1. FeNi2O4 [Fd-3m]: PBE (remark: doubtful: the cells may be in different spin or electronic states, so their differences needn't come from the stated change) heat of formation -0.8 eV per atom
2. epsilon-TiH2 [I4/mmm], +1% biaxial strain in the (110) plane, other dimensions held: PBEsol density of states within about 0.2 eV of the Fermi energy 0.405 states/eV per atom, mean magnitude of the group velocity on the Fermi surface 2.297 10⁵ m/s, E(ε) − E(0) 1.160 meV atom⁻¹, average in-plane stress (tensile positive) 2.904 GPa
3. GeSiS4 [I-4], +3.6% uniaxial strain along [110]: HSE06 calculated E_g 3.6 eV
4. rubidium zinc arsenide RbZn4As3 [P4/mmm], +1.5% biaxial strain in the (001) plane, other dimensions held: PBE0 calculated E_g 1.0 eV; vs experimental value: unstrained RbZn4As3 (P4/mmm): band gap = 0.58 eV (polycrystal, Arrhenius fit of intrinsic resistivity above 595 K)
5. vanadium zinc lead carbide V4ZnPbC2 [P-6m2]: MACE-MPA-0 (machine-learned potential) (remark: without LO-TO splitting) highest-frequency Γ mode without LO–TO splitting 546 1/cm
6. titanium tin sulfide TiSnS4, free-standing 2D crystal, on the lattice of TiSnSe4: PBEsol EA 6.4 eV
7. Ba3BPO3 [P6_3/mmc], -1% biaxial strain in the (0001) plane: r²SCAN lowest zone-centre optic mode frequency (negative when imaginary) 47.29 1/cm, average electronic part of the relative permittivity 4.705, n_avg (long-wavelength limit, mean over directions) 2.169
8. In5As3Sb2 [I-4m2]: PBEsol (remark: doubtful) polycrystalline shear modulus in the Voigt-Reuss-Hill approximation 22.71 GPa, E_VRH 59.13 GPa, elastic stiffness c11 83.49 GPa, elastic stiffness c12 26.96 GPa, elastic stiffness c13 39.27 GPa, elastic stiffness c33 69.37 GPa
9. TiSiC2 [R3m], +1.6% uniaxial strain along [11-20], other dimensions held: GLLB-SC (remark: doubtful) reciprocal of the direction-averaged inverse hole effective mass 1.505 m_e
10. ruthenium cobalt silicide RuCo3Si4 [R3], -1% biaxial strain in the (0001) plane: LDA total magnetic moment per atom 0.1 Bohr magnetons per atom
11. SiGe [P-3m1]: revPBE calculated E_g 0.5 eV; vs experimental value: Si0.5Ge0.5 (alloy, amorphous): optical gap = 1.45 eV (film, hydrogenated a-Si,Ge:H, about 50 at.% Ge, glow discharge, Tauc plot)
12. monoclinic HfO2 [P2_1/c]: HSE06@PBE calculated E_g 5.9 eV; vs experimental value: band gap = 6.0 eV (monoclinic, approximate)
13. platinum telluride PtTe2, free-standing 2D crystal: PBE ionisation energy 4.8 eV
14. PtS2 [P-3m1], -1.5% uniaxial strain along [11-20]: PBE+D3(BJ) (remark: without LO-TO splitting) highest-frequency Γ mode without LO–TO splitting 333 1/cm; vs experimental value: PtS2 (P-3m1): highest zone-centre phonon = 343 cm⁻¹ (film, Raman)
15. cubic perovskite ZrSrO3: r²SCAN V/N 14 Å³ per atom; vs experimental value: ZrSrO3 (Pnma): volume = 13.79 Å³/atom (diffraction)
16. Bi2AgS3Br [P2_1/m], -1.2% uniaxial strain along [100]: MS2 reciprocal of the direction-averaged inverse hole effective mass 0.640 m_e
17. Be-Ru-Pt compound Be2RuPt [P4/mmm], at 8 GPa: PBEsol (remark: without LO-TO splitting) highest-frequency Γ mode without LO–TO splitting 530 1/cm
18. lithium bismuth vanadium oxide LiBiV4O12 [P-1], at 10 GPa: r²SCAN largest Li–ligand distance in the first coordination shell 2.126 Å, ΔV/V -8.961 %
19. iron sulfide FeS [P6_3mc]: PBE (remark: doubtful) V/N 15 Å³ per atom; vs experimental value: FeS (P-62c): volume = 15.10 Å³/atom (diffraction)
20. potassium tin selenide K2Sn2Se5 [C2/c], at 3 GPa: PET-MAD-S 1.6 (machine-learned potential) V/N 27 Å³ per atom
21. tungsten carbide WC2 [P6_222]: PBEsol electronic density of states at the Fermi level N(E_F) 0.320 states/eV per atom
22. W2Se3Te [C2/m]: HSEsol (remark: doubtful: it includes the strain energy of another functional's geometry) E − E(Imm2 order, 36% unlike pairs) 0.323 meV atom⁻¹
23. iron oxide Fe4O5 [Cmcm]: MACE-MPA-0 (machine-learned potential) V/N 11 Å³ per atom; vs experimental value: volume = 9.94 Å³/atom (diffraction)
24. GeSi2O6 [C2], +1% biaxial strain in the (001) plane: PBEsol E(ε) − E(0) 0.297 meV atom⁻¹, average in-plane stress (tensile positive) 0.719 GPa